- S$_2$Te$_2$TiW (space group P-6m2, No. 187), -1% uniaxial strain along [11-20]: LDA net moment 0.0 μB per atom
- Fe$_5$Ga (space group Cmmm, No. 65), -0.8% biaxial strain in the (001) plane: r²SCAN lattice constant a 3.949 Å, lattice constant b 11.81 Å, lattice constant c 3.103 Å, density 8.011 g/cm³, mean distance to the nearest neighbour 2.489 Å, shortest distance from Ga to its first shell of neighbours 2.511 Å
- layered hexagonal MgMoN$_2$, +2% biaxial strain in the (0001) plane: HSE12 calculated band gap 1.0 eV
- AsB$_2$In$_2$Sb$_3$ (space group Pmm2, No. 25): PET-OMAD-S (machine-learned potential) bulk modulus 66 GPa
- S$_5$Sr$_4$Zn (space group I4/mmm, No. 139): PBEsol bulk modulus 54 GPa
- SnTi$_2$ (space group I4/mmm, No. 139), +2.4% shear strain between [001] and [100]: r²SCAN density of states within about 0.2 eV of the Fermi level 1.079 states/eV per atom, mean Fermi velocity 1.884 10⁵ m/s, energy relative to the unstrained cell 3.130 meV/atom, shear stress 2.293 GPa
- AgAuSn$_2$ (space group P4/mmm, No. 123): r²SCAN volume 22 Å³ per atom
- CdIn2SnO6 (space group R-3): PBEsol calculated smallest direct gap 0.871 eV
- strontium monoaluminate (space group Pnma, No. 62): rigid-ion Morse (force field) (remark: without LO-TO splitting) top optical phonon 840 cm⁻¹
- BiK$_3$Te$_4$ (space group I-43m, No. 217): PBEsol bulk modulus 13 GPa
- BeS$_3$TeZn$_3$ (space group R3m, No. 160): r2SCAN+D4 volume 20 Å³ per atom
- Al$_2$As$_5$B$_2$In (space group Cm, No. 8): HSE06 energy of formation -0.2 eV per atom
- GeZn$_2$ (space group Fm-3m, No. 225): r2SCAN-L density of states within about 0.4 eV of the Fermi level 0.223 states/eV per atom
- rhombohedral graphite (C) (space group R-3m), at 4.5 GPa: LDA volume 8 Å³ per atom [experiment: C (R-3m) at ambient pressure: volume 8.74 Å³/atom (diffraction)]
- AsIn$_4$N$_3$ (space group Pm, No. 6), on the lattice of In4N3P: GFN1-xTB (tight binding) (remark: without LO-TO splitting) top optical phonon 416 cm⁻¹
- hafnium triselenide (space group P2$_1$/m, No. 11), +1.5% uniaxial strain along [010]: optB88-vdW (remark: doubtful: the smearing may have much effect on the result; without LO-TO splitting) top optical phonon 268 cm⁻¹ [experiment: unstrained HfSe3 (P21/m): highest zone-centre phonon 296 cm⁻¹ (Ag diatomic Se-Se stretch, Raman)]